DFT results

| Crystal | Symmetry | Case | Method | Remark | Result | experimental value |
|---|---|---|---|---|---|---|
| NbMoC2 | P-6m2 | - | DFT (r2SCAN) | - | N(E) within ~0.2 eV of E_F 0.496 states/eV per atom; average electron speed at the Fermi level 3.650 10⁵ m/s; arithmetic mean of the Voigt and Reuss shear moduli 164.4 GPa; VRH-averaged elastic modulus E 420.6 GPa; single-crystal elastic constant C11 519.5 GPa; single-crystal elastic constant C12 220.4 GPa | - |
| Ca2GeSe8SnSr4 | #12 | - | DFT (r2SCAN) | - | theoretical density 4.580 g/cm³; ⟨d_NN⟩ 3.011 angstrom; length of lattice vector a 14.92 angstrom; b-axis length 8.629 angstrom; cell length c 8.632 angstrom; lattice parameter β (conventional cell) 125.1 deg | - |
| AlGa3N3P | #160 | (0001) plane strained biaxially by -0.5% | hybrid DFT (HSE06) | - | theoretical energy gap 0.91 eV | - |
| AuPdS4V2 | #149 | - | PBEsol+DMFT | - | largest paramagnetic-state d-shell local moment at long times 0.245 μB; maximum instantaneous local moment of a d shell 1.814 μB; quasiparticle mass renormalisation 1.268 | - |
| BaMg2Pd | #63 | - | hybrid DFT (HSE06) | doubtful: the k-mesh, or the interpolation on it, may be too coarse | N(E) within ~0.2 eV of E_F 0.483 states/eV per atom | - |
| Al6CoCuPt | #99 | - | DFT (PBEsol) | - | N(E) within ~0.2 eV of E_F 0.479 states/eV per atom | - |
| AlAs3Ga2 | #119 | - | DFT (PBEsol) | - | lowest optical phonon frequency at Γ (imaginary shown as negative) 71.70 cm^-1 | - |
| Co4Fe3Pd3 | #156 | - | DFT (r2SCAN) | - | length of lattice vector a 2.634 angstrom; cell length c 21.03 angstrom; theoretical density 9.492 g/cm³; ⟨d_NN⟩ 2.541 angstrom | - |
| GaIn7Se5Te3 | #156 | - | r2SCAN+D3(BJ) | - | cell volume per atom 31.3 Å^3/atom | - |
| Ba2N4TiZr | #99 | - | DFT (PBEsol) | - | cell volume per atom 16.7 Å^3/atom | - |
| monoclinic arsenic tritelluride | - | - | r2SCAN+D3(BJ) | - | shortest bond length from As to its first coordination sphere 2.642 angstrom; longest center-to-vertex distance in the As coordination polyhedron 2.979 angstrom | - |
| O8Pb5Sr3 | #107 | - | DFT (r2SCAN) | - | median optical transition energy 5.372 eV | - |
| Co4CuTi | #216 | - | MACE-MPA-0 (machine-learned potential) | without LO-TO splitting | highest optical phonon frequency at Γ 356 cm^-1 | - |
| Pd3V2 | #139 | -3% [110] uniaxial strain | MEAM (force field) | - | E(ε) − E(0) 4.240 meV/atom; stress along the uniaxial loading direction (positive for tension) -3.022 GPa | - |
| cesium hexabromotungstate(IV) (Cs2WBr6) | #225 | - | DFT (PBEsol) | - | N(E) within ~0.2 eV of E_F 1.209 states/eV per atom; arithmetic mean of the Voigt and Reuss shear moduli 6.67 GPa; VRH-averaged elastic modulus E 16.97 GPa; single-crystal elastic constant C11 18.90 GPa; single-crystal elastic constant C12 9.22 GPa; single-crystal elastic constant C44 8.26 GPa | - |
| NaRb2S9Ta3 | #164 | - | TM | doubtful: it includes the strain energy of another functional's geometry | heat of formation -1.02 eV atom⁻¹ | - |
| CsGd4Rb3S8 | #166 | at the lattice parameters of CsRb3Gd4Se8 | DFT (PBEsol) | - | bulk elastic modulus 26 GPa | - |
| CrHfNaTe4 | #8 | spin-unpolarized | r2SCAN+rVV10 | doubtful: it includes the strain energy of another functional's geometry | energy referenced to the state obtained from a ferromagnetic (FM) initial guess 2009 meV per Cr atom | - |
| Y2Si2O7 | P21/m | +1% biaxial strain in the (001) plane | DFT (PBEsol) | - | hole effective mass (harmonic mean over directions) 4.319 mₑ; E(ε) − E(0) 1.554 meV/atom; ⟨σ_∥⟩ (tension positive) 2.175 GPa | - |
| CrPd3 | #139 | at a pressure of 10 GPa | PET-OMat-S (machine-learned potential) | - | cell volume per atom 14.0 Å^3/atom | - |
| strontium nitride iodide (Sr2NI) | #166 | - | hybrid DFT (HSE06) | - | theoretical energy gap 2.79 eV | - |
| In2O6Sr3 | #139 | - | DD-PBE0 | - | theoretical energy gap 2.70 eV | - |
| Sr2LaTaO6 | R-3 | - | DFT (r2SCAN) | - | m_e* 0.72 mₑ | - |
| titanium dioxide (TiO2) | #194 | - | MACE-MPA-0 (machine-learned potential) | - | cell volume per atom 24.9 Å^3/atom | TiO2 (P42/mnm): volume = 10.39 Å³/atom (diffraction) |
| ReFe5Ni | R3m | - | DFT (PBEsol) | - | theoretical density 10.96 g/cm³; ⟨d_NN⟩ 2.461 angstrom; length of lattice vector a 2.542 angstrom; cell length c 42.56 angstrom; average nearest-neighbor distance at the 12-coordinate Re site 2.564 angstrom | - |
| Ga2InP3 | P3m1 | - | GFN1-xTB (tight binding) | - | cell volume per atom 23.4 Å^3/atom | - |
| CaFeNiSi2 | #119 | (001) plane strained biaxially by -3% | DFT (r2SCAN) | - | N(E) within ~0.2 eV of E_F 0.382 states/eV per atom; E(ε) − E(0) 23.65 meV/atom; ⟨σ_∥⟩ (tension positive) -8.536 GPa | - |
| LaPbBi2 | P4/mmm | - | LDA (VWN) | doubtful | N(E) within ~0.2 eV of E_F 0.647 states/eV per atom; average electron speed at the Fermi level 6.524 10⁵ m/s | - |
| LiH4PCO3 | #14 | - | HSE06+D3(BJ) | - | theoretical energy gap 7.65 eV | - |
| Fe5Sn | #164 | - | WC | - | N(E) within ~0.2 eV of E_F 0.821 states/eV per atom; electron spin polarization in an energy window around E_F -21.91 %; maximum local spin moment 2.405 μB | - |
| C6F6 | P21/c | - | rVV10 | - | m_e* 0.67 mₑ | - |
| BC2Hf6 | #162 | P-31m ordering, 33% unlike pairs | SevenNet-0 (machine-learned potential) | - | cell volume per atom 16.9 Å^3/atom | - |